- Ti$_5$S$_8$ (space group P$\bar{3}$m1), without spin polarization: r2SCAN calculated density 3.48 g/cm³, cohesive energy E$_c$ 5.22 eV atom⁻¹, electronic DOS g(E$_F$) 0.735 per eV per atom
- TiTc$_2$O$_6$ (space group C2/m): r2SCAN linear response magnon band width W$_{mag}$ (linear-response method) 291 meV, spin-wave velocity v$_{sw}$ from linear-response theory 112.2 km/s
- BaCo$_2$O$_4$ (space group C2), element: Co: PBEsol+U+V (U and V by linear response) largest magnetic moment on any atom calculated with PBEsol+U+V 2.69 μ_B
- Be$_2$(SO$_4$)F$_2$ (space group I$\bar{4}$2m): r2SCAN calculated density 1.90 g/cm³, energy relative to competing phases 13 meV/atom, cohesive energy E$_c$ 5.10 eV atom⁻¹
- KCa$_2$N$_6$ (space group I4/mmm): r2SCAN magnetization M 0.0 μB/atom
- LiMnPdSi (space group F$\bar{4}$3m): r2SCAN E$_{form}$ -0.5 eV atom⁻¹
- AcBC$_2$N$_2$ (space group R$\bar{3}$m): r2SCAN volume 13 Å³ per atom
- half-Heusler MgAuSn: r2SCAN volume 22 Å³ per atom; vs measured: volume = 21.95 Å³/atom (diffraction)
- beta-Fe2O(PO4) (space group I41/amd): r2SCAN+U largest local moment 3.79 μ_B, saturation magnetisation μ_0M_s 0.00 T, energy of the lowest non-ferromagnetic order relative to the ferromagnetic state -58 meV per magnetic atom; vs measured: Fe2O(PO4) (Pnma): ordered moment = 4.22 μB (for Fe, the larger of two iron sites, at 12.1 K)
- PrAg4Zn (space group R3m): PBEsol E$_{form}$ -0.2 eV atom⁻¹
- W$_2$Mo$_2$TcN$_3$ (space group P3m1): PBEsol magnetization M 0.0 μB/atom
- GeAs2 (space group Pbam): r2SCAN+rVV10 E$_{form}$ -0.1 eV atom⁻¹
- CrSeF (space group Cm): PBE volume 18 Å³ per atom
- Si$_2$(CN$_2$)N$_2$ (space group P4$_2$/m): r2SCAN E$_{form}$ -0.7 eV atom⁻¹
- Zn2BeF6 (space group P-31m): r2SCAN+rVV10 calculated density 4.90 g/cm³, energy relative to competing phases 174 meV/atom, cohesive energy E$_c$ 4.14 eV atom⁻¹
- Li2ZrF6 (space group C2/c): DD-r2SCANH with spin-orbit coupling calculated band-gap energy 11.1 eV
- VCr$_2$Si$_6$ (space group C222): r2SCAN calculated density 5.01 g/cm³, energy relative to competing phases 25 meV/atom, cohesive energy E$_c$ 4.71 eV atom⁻¹, electronic DOS g(E$_F$) 0.24 per eV per atom
- Ba$_3$Tb$_8$C$_4$Cl$_{14}$ (space group P$\bar{3}$): r2SCAN+rVV10 calculated density 5.02 g/cm³
- Cu$_2$PO$_4$ (space group I$\bar{4}$2m), metal: Li, role: cathode: r2SCAN average voltage vs. Li down to 1.5 V 3.30 V, Li storage capacity down to 1.5 V 362 mAh/g, volume expansion on discharge to 1.5 V vs. Li metal 21 %, share of the capacity that could be charge-compensated by complete reduction of copper 100 %
- antiperovskite Lu$_3$AlC: r2SCAN volume 21 Å³ per atom
- Sr$_2$CuAlO$_4$ (space group P4/mmm): r2SCAN volume 14 Å³ per atom
- Y2ScIn3 (space group P-3m1): PBE volume 25 Å³ per atom
- K$_2$NaP (space group P6$_3$/mmc): HSE06 calculated band-gap energy 1.0 eV
- Cs$_3$Ac$_2$Cl$_9$ (space group P321): PBE volume 44 Å³ per atom